GFN1-xTB (tight binding) gives Si<sub>2</sub>CGe (P3m1) (under biaxial strain of -0.5% in the (0001) plane) a volume of 16.4 Å³ per atom. DFT (LDA) gives an atomically thin sheet of SnSSe a lattice constant a of 3.698 Å, a mean nearest-neighbour distance of 2.610 Å and a separation of the outermost nuclei along the surface normal of 3.051 Å. DFT (LDA) predicts that Mo3Ru3Al5 (Cm) (+2.4% biaxial strain in the (001) plane, other dimensions held) has an electronic density of states near the Fermi level (within about 0.4 eV) of 0.753 states/eV per atom, an E<sub>strained</sub> − E<sub>unstrained</sub> of 19.34 meV atom⁻¹ and an avg. in-plane stress (+ = tension) of 8.255 GPa. DFT-r2SCAN predicts that LaTiO<sub>2</sub>S (P4/mmm) has an E<sub>form</sub> of -2.82 eV atom⁻¹. DFT-PBE gives Nb<sub>7</sub>MoN<sub>8</sub> (Pmm2) a volume of 10.6 Å³ per atom. DFT-PBE gives Mn<sub>3</sub>AlB (Pm-3m) (external pressure of 10 GPa) a computed bandgap of 0.00 eV. PBE+D3(BJ) predicts that HfZrTi2S8 (P2/m) has an E<sub>form</sub> of -1.52 eV atom⁻¹. DFT (LDA) predicts that TaVSi<sub>4</sub> (P2) (+2% equibiaxial strain in (100), other strain components zero) has a computed bandgap of 0.00 eV. optB88-vdW predicts that TaTi3Si2Ge2 (Pmmm) (+1.5% uniaxial strain along [010]) has an electronic density of states near the Fermi level (within about 0.2 eV) of 0.589 states/eV per atom. rVV10 gives 1T-platinum diselenide (P-3m1) an electronic density of states near the Fermi level (within about 0.2 eV) of 0.226 states/eV per atom, a Voigt–Reuss–Hill shear modulus of 31.45 GPa, a Young's modulus (Voigt–Reuss–Hill average) of 79.12 GPa, a single-crystal elastic constant C11 of 159.9 GPa, a single-crystal elastic constant C12 of 53.13 GPa and a single-crystal elastic constant C13 of 34.56 GPa. Experiment gives CoNi (alloy, Fm-3m) an ordered moment of 1.8 μB (for Co, neutron diffuse scattering). DFT-PBEsol predicts that CoNi (R-3m) has an electronic density of states near the Fermi level (within about 0.2 eV) of 1.085 states/eV per atom, an average band velocity magnitude at E<sub>F</sub> of 3.423 10⁵ m/s, a degree of spin polarisation around E<sub>F</sub> of -71.43 % and a maximum site-projected spin moment of 1.618 μ_B. rev-vdW-DF2 gives PbGe3Te4 (Pm) a computed bandgap of 0.19 eV. RPBE gives Pb4Nb2O9 (P-3m1) a computed E<sub>g</sub> (direct) of 2.604 eV. HSE06@PBE predicts that pyrochlore-type lanthanum zirconate (under uniaxial strain of -2.4% in the [001] direction) has a computed bandgap of 5.55 eV. DFT-r2SCAN gives HfSnO4 (Cmmm) (+3% biaxial strain in the (001) plane) a direction-averaged optical dielectric constant of 4.287. DFT-r2SCAN predicts that GaB<sub>5</sub>As<sub>6</sub> (Pmm2) has a mass per unit volume of 5.279 g/cm3, a mean nearest-neighbour distance of 2.105 Å, a lattice constant a of 3.473 Å, a length of lattice vector b of 10.51 Å, a cell parameter along the c axis of 4.943 Å and an average distance from the B site to its 4 nearest neighbors of 2.101 Å. DFT-r2SCAN predicts that MgPbO<sub>2</sub> (P4mm) (remark: doubtful: it includes the strain energy of another functional's geometry) has an E<sub>form</sub> of -1.79 eV atom⁻¹. DFT-r2SCAN predicts that Ca<sub>2</sub>TiSiO<sub>6</sub> (Fm-3m) (under biaxial strain of +3% in the (001) plane) has an E<sub>strained</sub> − E<sub>unstrained</sub> of 21.98 meV atom⁻¹ and an avg. in-plane stress (+ = tension) of 10.92 GPa. DFT-PBEsol predicts that Cd<sub>4</sub>Zn<sub>2</sub>SSe<sub>5</sub> (P3m1) has a volume of 25.7 Å³ per atom. DFT-PBEsol predicts that H<sub>4</sub>AsF (P6<sub>3</sub>mc) has a direction-averaged optical dielectric constant of 1.648, a mean long-wavelength refractive index of 1.284 and an optical birefringence (extraordinary minus ordinary) of 0.084. DFT-PBEsol gives CuAu-type NaBi an electronic density of states near the Fermi level (within about 0.2 eV) of 0.386 states/eV per atom and an average band velocity magnitude at E<sub>F</sub> of 10.08 10⁵ m/s. DFT-PBEsol predicts that Li2CdSiSe4 (I-4) has a harmonic average of the effective mass of holes over crystal directions of 0.918 m0. As measured, unstrained WS2 (3R, R3m) has an optical gap of 2.07 eV. r2SCAN+D3(BJ) gives 3R-tungsten disulfide (under uniaxial strain of -1% in the [0001] direction) a computed bandgap of 1.10 eV. rigid-ion Morse (force field) gives ZrGe<sub>3</sub>O<sub>8</sub> (Cmmm) a bulk elastic modulus of 276 GPa. MACE-MPA-0+D3(BJ) (machine-learned potential) gives MgCdZnSe3 (P3m1) (remark: without LO-TO splitting) an ω<sub>max</sub>(Γ) of 309 cm^-1. DFT-r2SCAN predicts that Ga3InN4 (P3m1) has a volume of 12.4 Å³ per atom. DFT-PBEsol gives Tl<sub>2</sub>SrPbI<sub>6</sub> (C2/m) (-4.5% equibiaxial strain in (001), other strain components zero) an average electron effective mass of 0.29 m0. PET-OMAD-S (machine-learned potential) gives Bi<sub>2</sub>ScAlO<sub>6</sub> (P4/mmm) a volume of 11.8 Å³ per atom. MEAM (force field) predicts that osbornite (titanium nitride) (under uniaxial strain of -1% in the [110] direction) has an E<sub>strained</sub> − E<sub>unstrained</sub> of 1.496 meV atom⁻¹ and a uniaxial stress (tension positive) of -5.057 GPa. DFT-PBEsol gives SrAl<sub>2</sub>Ag (P4/mmm) a single-crystal elastic constant C33 of 108.2 GPa, a single-crystal elastic constant C44 of 47.18 GPa and a Poisson's ratio (Hill) of 0.284. As measured, unstrained CaS (NaCl structure, Fm-3m) has a smallest direct gap of 5.34 eV (2 K, at X). DFT-PBE predicts that rocksalt calcium sulfide (Fm-3m) (under biaxial strain of +0.75% in the (001) plane) has a computed E<sub>g</sub> (direct) of 3.169 eV. DFT-r2SCAN predicts that sulvanite Cu3NbSe4 (P-43m) has a static ε<sub>r</sub> of 7.2.